Formula & Space group & System & Functional & Result & experimental value \\
\hline
Co$_2$H$_2$Th & P6/mmm, No. 191 & - & LDA & mean density of states in a window of roughly ±0.2 eV centred on E$_F$ 0.670 states/eV per atom & - \\
Zn7S4Se3 & R3m & R3m order with 43% unlike pairs & GGA-PBE & average volume per atom 21.6 Å3/atom & - \\
BiTeCl & P63mc & +1% biaxial strain in the (0001) plane & PBE+D3(BJ) & strain along the (0001) plane normal -1.173 % & - \\
wurtzite CuCl & P63mc & +1.6% uniaxial strain along [1-100] & r2SCAN+D3(BJ) & theoretical bandgap energy 1.05 eV & unstrained CuCl (phase not stated): band gap 3.43 eV (4.2 K) \\
HfSi$_4$Ti$_2$Zr & Pmmm, No. 47 & - & PET-MAD-S 1.6 (machine-learned potential) & formation energy -0.48 eV per atom & - \\
AsGa$_4$P$_2$Sb & I$\bar{4}$, No. 82 & +1.6% biaxial strain in the (110) plane, other dimensions held & PET-MAD-S 1.6+D3(BJ) (machine-learned potential) & strain energy E$_s$ 6.117 meV/atom; average in-plane normal stress (+ tensile, − compressive) 2.571 GPa & - \\
CsN$_2$NaSn & P$\bar{4}$m2, No. 115 & - & PET-OMat-S (machine-learned potential) & minimum optical phonon frequency ω$_{min}$ at the Γ point (imaginary modes negative) 44.35 cm⁻¹ & - \\
rock-salt hafnium(IV) carbide & - & - & WC & mean density of states in a window of roughly ±0.2 eV centred on E$_F$ 0.143 states/eV per atom; Voigt–Reuss–Hill shear modulus 191.0 GPa; E$_{VRH}$ 458.8 GPa; C11 541.9 GPa; C12 113.0 GPa; C44 176.7 GPa & shear modulus 182 GPa (NaCl type, 298 K, sample density 11.94 g/cm3, not fully dense), Young's modulus 430 GPa, C11 500 GPa, C12 114 GPa (B1 NaCl, 298 K), C44 180 GPa (B1 NaCl, 298 K) \\
ordered Sn$_{0.5}$Si$_{0.5}$O$_2$ & P$\bar{3}$m1, No. 164 & - & GGA-PBE & average volume per atom 22.3 Å3/atom & - \\
ordered MgS$_{0.6}$Se$_{0.4}$ & R3m, No. 160 & - & GGA-PBE & minimum optical phonon frequency ω$_{min}$ at the Γ point (imaginary modes negative) 38.92 cm⁻¹ & - \\
Al3NO3 & R-3m & on the lattice of Ga3NO3 & HSE06@PBE & theoretical E$_g$^dir 4.436 eV & - \\
AuBi$_2$Ga & P4/mmm, No. 123 & - & PET-OMAD-S (machine-learned potential) & C44 12.93 GPa; Poisson's ratio (Hill) 0.445; aggregate compressional wave velocity V$_P$ 2.625 km s⁻¹; polycrystalline transverse sound velocity 0.828 km s⁻¹; elastic-constant Debye temperature T$_D$ 97.49 K & - \\